{"compound": "ordered Ga0.5Al0.5As0.5Sb0.5", "space_group": "P3m1, no. 156", "system": "(0001) in-plane biaxial strain of +2%", "method": "LDA", "cell volume per atom [Å³/atom]": 26}
{"compound": "luzonite-type In0.75Ga0.25As", "space_group": "P-43m, no. 215", "method": "LDA", "lattice constant a [Å]": 5.932, "density ρ [g/cm3]": 5.678, "average nearest-neighbor distance ⟨dNN⟩ [Å]": 2.516, "shortest Ga nearest-neighbour distance [Å]": 2.463, "longest Ga–X distance (X = first-shell neighbor) [Å]": 2.463}
{"compound": "Ge1 Pb3", "space_group": "P-4m2, no. 115", "method": "PBE", "density ρ [g/cm3]": 7.480, "average nearest-neighbor distance ⟨dNN⟩ [Å]": 2.880, "lattice constant a [Å]": 4.720, "lattice parameter c [Å]": 6.917, "mean bond length between the Pb site and its 4 nearest neighbours [Å]": 2.961}
{"compound": "EuSc2PdSi3", "space_group": "Pnma", "method": "PBE+U", "net magnetization [μB/atom]": 1.0}
{"compound": "Ge1 Sc2 Se2 Te2", "space_group": "C2, no. 5", "system": "C2 ordering", "method": "PBE", "remark": "doubtful: it includes the strain energy of another functional's geometry", "heat of formation [eV/atom]": -1.0}
{"compound": "C1 Hf1 N2 Ti2", "space_group": "P3m1, no. 156", "system": "(0001) in-plane biaxial strain of +2%", "method": "PBE", "cell volume per atom [Å³/atom]": 11}
{"compound": "tetragonal BaO2", "space_group": "I4/mmm", "system": "-1% uniaxial strain along [100]", "method": "optB88-vdW", "CBM effective mass [mₑ]": 0.57}
{"compound": "O6 Pb1 Ru2 Sr1", "space_group": "I-42m, no. 121", "system": "(110) in-plane biaxial strain of +2%", "method": "RPBE", "net magnetization [μB/atom]": 0.3}
{"compound": "wurtzite AlAs", "space_group": "P6_3mc, no. 186", "system": "with the lattice vectors of GaAs", "method": "PBEsol", "average nearest-neighbor distance ⟨dNN⟩ [Å]": 2.449, "mean bond length between the Al site and its 4 nearest neighbours [Å]": 2.452}
{"compound": "Cl3 I3 Pb1 Ti1", "system": "isolated sheet, under an in-plane biaxial strain of +1.6%", "method": "WC", "remark": "doubtful", "ionisation energy [eV]": 6.5}
{"compound": "ordered Cd0.5Zn0.5Te", "space_group": "P3m1, no. 156", "method": "BLYP", "hole effective mass (harmonic mean over directions) [mₑ]": 0.112}
{"compound": "S7 Sn3 Te1 Ti1", "space_group": "R3m, no. 160", "system": "(0001) in-plane biaxial strain of +0.75%", "method": "PBE", "strain energy [meV per atom]": 0.478, "mean in-plane stress σ∥ (positive = tensile) [GPa]": 0.478}
{"compound": "Si3 Ti3 V2", "space_group": "P6_3/mcm, no. 193", "system": "(10-10) in-plane biaxial strain of -2%", "method": "PET-OMAD-S (machine-learned potential)", "cell volume per atom [Å³/atom]": 14}
{"compound": "Al2 Cu1 Ir1", "space_group": "P4/mmm, no. 123", "method": "PBE", "heat of formation [eV/atom]": -0.6}
{"compound": "ordered Ge1.5Si0.5C", "space_group": "P3m1, no. 156", "system": "at a pressure of 1 GPa", "method": "LDA", "D(E) averaged from about 0.2 eV below to about 0.2 eV above EF [states/eV per atom]": 0.298}
{"compound": "Cr1 O6 W1", "space_group": "Pm, no. 6", "method": "PBE", "calculated band-gap energy [eV]": 1.8}
{"compound": "Pd1 Si1", "space_group": "P2_13, no. 198", "system": "with the lattice vectors of CoSi", "method": "PBEsol", "D(E) averaged from about 0.2 eV below to about 0.2 eV above EF [states/eV per atom]": 0.304}
{"compound": "Ge", "space_group": "Ia-3", "system": "at 8 GPa", "method": "PBE", "cell volume per atom [Å³/atom]": 20, "expt.": "Ge (Fd-3m) at ambient pressure: volume 22.64 Å³/atom (298 K, diffraction)"}
{"compound": "Li3 P1 S2 Se2", "space_group": "Fmm2, no. 42", "method": "GW (G0W0@PBE)", "calculated band-gap energy [eV]": 3.4}
{"compound": "ZrNbC2", "space_group": "R-3m", "system": "+0.75% uniaxial strain along [0001]", "method": "optB88-vdW", "density of states at the Fermi level [states/eV per atom]": 0.342, "⟨vF⟩ [10⁵ m/s]": 6.576}
{"compound": "HgZnSe2", "space_group": "P3m1", "method": "SevenNet-l3i5 (machine-learned potential)", "cell volume per atom [Å³/atom]": 27}
{"compound": "Mo3 S8 V1", "space_group": "Pmm2, no. 25", "system": "(010) in-plane biaxial strain of +1%", "method": "PBE+D3(BJ)", "cell volume per atom [Å³/atom]": 17}
{"compound": "O3 Ta1 Zn1", "space_group": "Pm-3m, no. 221", "method": "SCAN", "cell volume per atom [Å³/atom]": 12}
{"compound": "zinc-blende CdS", "space_group": "F-43m", "system": "-0.75% uniaxial strain along [111]", "method": "RPBE", "strain energy [meV per atom]": 0.300, "applied uniaxial stress (σ > 0 for tension) [GPa]": -0.466}